DFT results

| Compound | Space group | System | experiment | Method | Remark | Result |
|---|---|---|---|---|---|---|
| L12 GaPt3 | - | - | - | PBEsol+SOC | - | electronic DOS in a window of about ±0.2 eV centered on the Fermi energy 0.598 states/eV per atom; mean Fermi speed 3.390 10⁵ m/s |
| ZnSiN2 | P21/c | -1.5% biaxial strain in the (001) plane | - | LDA | - | electron effective mass 0.40 m_0 |
| rhombohedral Al3In4P3As4 | R3m | ε_biax = +0.5% in the (0001) plane | - | PBE | - | E(ε) − E(0) 0.538 meV per atom; average of the two in-plane principal stresses (tension taken as positive) 0.656 GPa |
| mixed-valence perovskite AuCsCl3 | - | +1.6% uniaxial deformation along [001] | - | PBE | - | E(ε) − E(0) 0.541 meV per atom; tension-positive uniaxial stress 0.324 GPa |
| monoclinic Ge4ScBi3Te10 | Pm | ε_biax = +0.75% in the (001) plane | - | r2SCAN | - | longest Bi–X distance (X = first-shell neighbor) 3.637 Å; lattice strain Δd/d0 of the (001) planes -0.358 % |
| rhombohedral indium sulfide | R-3c | ε_biax = -1% in the (10-10) plane | unstrained In2S3 (R-3c): a = 6.561, c = 17.57 Å (diffraction); unstrained In2S3 (β, I41/amd): density 4.63 g/cm³ (300 K) | PBE | - | unit-cell edge length c 17.70 Å; calculated density 4.763 g/cm³; average distance from each atom to its closest neighbor 2.578 Å; min. S–1NN distance 2.574 Å; longest S–X distance (X = first-shell neighbor) 2.746 Å; lattice strain Δd/d0 of the (10-10) planes 1.032 % |
| orthorhombic AlGa5As6 | C222 | - | - | MACE-MPA-0 (machine-learned potential) | - | Voigt–Reuss–Hill shear modulus 33.61 GPa; aggregate Young's modulus Y (VRH) 86.49 GPa |
| cubic Ta2Ba2O7 | Fd-3m | - | - | PBE | without LO-TO splitting | highest phonon wavenumber at q = 0 (without LO–TO splitting) 774 cm-1 |
| tetragonal NbTiO4 | P-4m2 | pressurized to 3 GPa | - | r2SCAN | - | net magnetic moment μ 0.17 μ_B/atom |
| CuAu-ordered Ga2SbAs | - | ε_biax = +0.8% in the (110) plane | - | SCAN | - | average volume per atom 26.0 Å³ per atom |
| tetragonal La2Si3N4O3 | P-421m | - | - | r2SCAN | without LO-TO splitting | highest phonon wavenumber at q = 0 (without LO–TO splitting) 1024 cm-1 |
| orthorhombic NbRuO4 | Cmmm | - | - | PBE | - | electronic DOS in a window of about ±0.2 eV centered on the Fermi energy 0.570 states/eV per atom; spin polarisation in the vicinity of the Fermi level -44.65 %; maximum site-projected spin moment 0.799 Bohr magnetons |
| cubic aluminum nitride | F-43m | [001] axis strained by +2%, remaining dimensions unchanged | AlN (F-43m): highest zone-centre phonon 646 cm⁻¹ (film, infrared spectroscopic ellipsometry) | PBE | without LO-TO splitting | highest phonon wavenumber at q = 0 (without LO–TO splitting) 624 cm-1 |
| tetragonal CrSeO5 | P4/n | - | - | PBE+U | - | maximum site-projected spin moment 2.550 Bohr magnetons |
| In3GaP4 | Pm | - | In0.75Ga0.25P (P63mc): band gap 1.6 eV (nanostructure, 10 K, photoluminescence assigned to band-to-band emission) | mBJ | - | calculated smallest direct gap 1.483 eV |
| Zn4Se3S | P-43m | - | - | r2SCAN | - | calculated band gap 2.02 eV |